First-principles data

Crystal & Symmetry & Case & expt. & Method & Remark & Result \\
\hline
Lu2C2N4O & C2/c & -1% biaxial strain in the (001) plane & - & r2SCAN & - & energy relative to the unstrained cell 2.158 meV/atom; mean in-plane stress, positive in tension -2.495 GPa \\
SiH4 & C2/c & at 2 GPa & - & LDA & - & volume 8.8 Å³/atom \\
La2TaN3O & Immm & - & - & BEEF-vdW & doubtful & mean electron effective mass 0.31 m_e \\
Rh5Co & P4/mmm & - & - & r2SCAN & doubtful: a reported test of magnetic order or of stability may not show what is said of it & largest spin moment on one atom 2.109 μB \\
LuYTl6 & P4/mmm & +1.5% shear strain between [100] and [001] & - & MACE-MPA-0 (machine-learned potential) & - & energy relative to the unstrained cell 0.472 meV/atom; shear stress 0.376 GPa \\
ordered Hf0.25Ti0.75Ge & Pmmm & - & - & r2SCAN & - & density of states within about 0.2 eV of the Fermi level 0.430 states/eV per atom \\
ordered Ta0.5Nb0.5Sn2 & I422 & - & - & HSE12s & - & volume 22.1 Å³/atom \\
Sc3GaSe3S3 & R3 & on the lattice of Sc3InSe3S3 & - & r2SCAN & - & calculated smallest direct gap 1.629 eV \\
Ga4N3P & R3m & - & - & PET-OMAD-S (machine-learned potential) & - & volume 13.2 Å³/atom \\
hexagonal GaP & - & at 6 GPa & GaP (F-43m) at ambient pressure: volume 20.24 Å³/atom (diffraction) & PET-OMAD-S+D3(BJ) (machine-learned potential) & - & volume 18.4 Å³/atom \\
Ti2SiMoC4 & P3m1 & - & - & MACE-MPA-0 (machine-learned potential) & - & bulk modulus 169 GPa \\
SrNiH6 & R-3m & - & - & WC & - & volume 8.9 Å³/atom \\
RbIn2TiCl6 & R3 & - & - & PBEsol & - & net magnetic moment 0.10 μB/atom \\
layered hexagonal MgMoN2 & - & +1.5% shear strain between [11-20] and [0001] & - & MACE-MPA-0 (machine-learned potential) & - & energy relative to the unstrained cell 0.664 meV/atom; shear stress 1.407 GPa \\
Rb3TaSeTe3 & R3m & - & - & PET-OMat-S (machine-learned potential) & - & bulk modulus 11 GPa \\
MnFeCo3Ni3 & Cccm & +2% biaxial strain in the (001) plane, other dimensions held & - & r2SCAN & - & density of states within about 0.4 eV of the Fermi level 0.692 states/eV per atom; spin polarisation near the Fermi level -58.18 %; largest spin moment on one atom 3.604 μB; energy relative to the unstrained cell 11.46 meV/atom; mean in-plane stress, positive in tension 7.739 GPa \\
InAl4N2P3 & R3m & +2% biaxial strain in the (0001) plane & - & HSE06 & - & volume 17.7 Å³/atom \\
Mn3Fe2Pd & P3m1 & - & - & PET-OMat-S (machine-learned potential) & not the ground state & volume 11.7 Å³/atom \\
Mo3Al3Co2 & Pmm2 & - & - & r2SCAN & - & net magnetic moment 0.20 μB/atom \\
CO2-III & Cmce & - & CO2 (Pa-3): volume 14.82 Å³/atom (150 K, diffraction) & HSE06+D3 & - & volume 15.2 Å³/atom \\
Pt6Mn5Al & C2/m & - & - & MACE-MPA-0 (machine-learned potential) & not the ground state & formation energy -0.39 eV/atom \\
Sr3V2Se7 & I4/mmm & - & - & GAM & - & density of states within about 0.4 eV of the Fermi level 0.700 states/eV per atom; spin polarisation near the Fermi level 74.33 %; largest spin moment on one atom 1.764 μB \\
WC-type ZrTe & - & - & - & optB88-vdW & - & calculated band gap 0.00 eV \\
ZrTaFe2Ir2Ga2 & P-4m2 & - & - & r2SCAN & - & density of states within about 0.2 eV of the Fermi level 0.281 states/eV per atom; spin polarisation near the Fermi level 75.84 %; largest spin moment on one atom 0.855 μB \\